PBEsol gives β-brass (CuZn) in Pm-3m (+2% biaxial strain in the (111) plane) a lowest optical phonon at the zone centre (negative if imaginary) of 186.4 cm⁻¹.

r²SCAN gives L12 Pt3Sn in Pm-3m (+2% biaxial strain in the (001) plane) a density of 17.67 g/cm³, a mean distance to the nearest neighbour of 2.840 Å, a shortest distance from Sn to its first shell of neighbours of 2.840 Å, a longest distance from Sn to its first shell of neighbours of 2.903 Å and a strain normal to the (001) plane of -2.505 %.

PET-MAD-S 1.6 (machine-learned potential) gives Zn2MgO3 in #119 (under biaxial strain of +2% in the (100) plane) an energy relative to the unstrained cell of 6.681 meV/atom and a mean in-plane stress, positive in tension of 4.586 GPa.

WC gives cubic tripotassium bismuthide in #225 a volume of 38.6 Å³/atom. Measurements on K3Bi (P63/mmc) find a volume of 45.17 Å³/atom (diffraction).

rSCAN predicts that NaCl-type rubidium bromide has a shear modulus (Hill average) of 7.17 GPa, a Young's modulus (Hill average) of 18.34 GPa, an elastic constant C11 of 34.25 GPa, an elastic constant C12 of 3.62 GPa and an elastic constant C44 of 4.07 GPa. Experiment gives it a shear modulus of 6.46 GPa (NaCl structure, polycrystal, 298 K, Voigt-Reuss-Hill average of single-crystal constants, from single-crystal elastic constants), a Young's modulus of 17 GPa (polycrystal, 298 K), a C11 of 31.6 GPa (295 K), a C12 of 4.8 GPa (single crystal) and a C44 of 3.85 GPa (rock salt, single crystal).

PW91 predicts that HfAl2 in P6/mmm (remark: doubtful) has a density of states within about 0.2 eV of the Fermi level of 0.477 states/eV per atom.

PBEsol predicts that ordered In0.75Al0.25N in #156 (remark: without LO-TO splitting) has a highest zone-center phonon frequency of 732 cm-1.

PBEsol gives antifluorite lithium sulphide in #225 (under biaxial strain of +3% in the (110) plane, other dimensions fixed) (remark: doubtful) a mean distance to the nearest neighbour of 2.476 Å, a shortest distance from Li to its first shell of neighbours of 2.476 Å and a longest distance from Li to its first shell of neighbours of 2.516 Å.

PBEsol gives HfSiC2 in #115 a lowest optical phonon at the zone centre (negative if imaginary) of 212.7 cm⁻¹.

r²SCAN gives SnAgAuIn in #156 (with the lattice vectors of InAuPdSn) a density of states within about 0.2 eV of the Fermi level of 0.284 states/eV per atom and a mean Fermi velocity of 11.57 10⁵ m/s.

PBEsol gives Sn3PbTe4 in Pm-3m (remark: doubtful) a mean linear thermal expansion coefficient at 300 K of 19.59 10⁻⁶/K and a mean Grüneisen parameter at 300 K of 2.199.

PBEsol on HSE06 bands with spin–orbit coupling gives magnesium germanium nitride in #160 (under biaxial strain of +1.5% in the (0001) plane) an electron mobility at 300 K (mean over directions) of 794.3 cm²/(V s), an electron mobility at 300 K (in the strained plane, on average) of 869.3 cm²/(V s) and an electron mobility at 300 K (normal to the strained plane) of 644.4 cm²/(V s).

PET-MAD-S 1.6 (machine-learned potential) predicts that NbTi3N4 in P4/mmm (remark: without LO-TO splitting) has a highest zone-center phonon frequency of 553 cm-1.

revPBE predicts that PdIr3 in #221 has a density of states within about 0.4 eV of the Fermi level of 1.516 states/eV per atom and an energy of mixing from Pd and Ir in the Fm-3m structure of 191.3 meV/atom.

PBEsol predicts that Ru2LaSi2 in #139 (with the lattice vectors of LaNi2Si2) has a resistivity times mean free path, ρλ (along c) of 7.451 10⁻¹⁶ Ω m².

revPBE gives B1 strontium sulphide a computed band gap of 2.53 eV. In experiments on it, the band gap is 4.1 eV.